(001)-oriented zirconium titanate surface [I41/a], 5.2 Å film
functional: LDA
theoretical band gap: 3.18 eV
measured: bulk ZrTiO4 (alloy, Pbcn): band gap = 3.65 eV (diffuse reflectance at room temperature)

δ-WN [P-6m2], (11-20) surface, 4.3 Å film
functional: PBEsol
mean distance to the nearest neighbour: 2.095 Å
distance between the film's outermost nuclei: 2.685 Å
shortest distance between two atoms: 2.071 Å

Cu3Au-type PdCu3
functional: PBE
lattice constant a: 3.714 Å
density: 9.627 g/cm³
mean distance to the nearest neighbour: 2.626 Å
shortest distance between two atoms: 2.626 Å
measured: a = 3.722 Å (L1_2)

β-tin elemental silicon [I41/amd], Ga on a lattice site (Ga_Si), 1 in 32
functional: r2SCAN
density of states within about 0.4 eV of the Fermi level: 0.348 states/eV per atom

Mo1 S1 Te3 W1 [P3m1], substitutional Bi impurity at the Mo site (Bi_Mo), 1 in 4
functional: LDA
remark: doubtful: it includes the strain energy of another functional's geometry
substitution energy: 3.41 eV

Ga2 Se1 Te1 [P63mc], sheet, 4 layers
functional: revTPSS
remark: doubtful
electron affinity: 3.76 eV

(11-20)-oriented Si3 Sn1 surface [P3m1], 6.0 Å film, hydrogen-capped
functional: r2SCAN
surface energy relative to the bulk and H2 molecules: 0.128 J/m²

(100)-oriented Ge1 Sc2 Se2 Te2 surface [Imm2], 5.6 Å film
functional: HSE06
ionization energy: 4.79 eV

Zr, (10-11) film, about 10 Å thick, with Hf for the outermost Zr
functional: RPBE+SOC
density of states within about 0.2 eV of the Fermi level: 1.419 states/eV per atom

2H-tantalum disulphide, sheet, 1 layer
functional: LDA
work function: 6.05 eV
measured: TaS2 (P63/mmc): work function = 5.6 eV

CoB [Cmcm], (010) surface, 3.6 Å film
functional: PBEsol
mean distance to the nearest neighbour: 1.950 Å
distance between the film's outermost nuclei: 1.928 Å
shortest distance between two atoms: 1.847 Å

Al1 In1 O3 [Cm]
functional: LDA
volume: 10.8 Å³ per atom

(11-20)-oriented carborundum surface [P3m1], 7.7 Å film
functional: HSE06
remark: doubtful: the step to a band edge, which was taken from another method's bands, may not hold here
work function: 5.04 eV
measured: SiC (phase not stated): work function = 3.5 eV (apparent (Richardson) work function, thermionic emission)

AlB2-type TiB2 [P6/mmm], neutral Ti vacancy, 24-atom cell, B-rich
functional: PBEsol
remark: doubtful: it includes the strain energy of another functional's geometry
formation energy: 2.60 eV

(001)-oriented tetragonal tungsten silicide surface, 3.9 Å film
functional: PBEsol
remark: doubtful: it includes the strain energy of another functional's geometry
surface energy: 2.69 J/m²

trigonal tellurium [P3221], Cl on a lattice site (Cl_Te), 1 in 27
functional: PBE+D3(BJ)
theoretical gap between filled and empty levels: 0.000 eV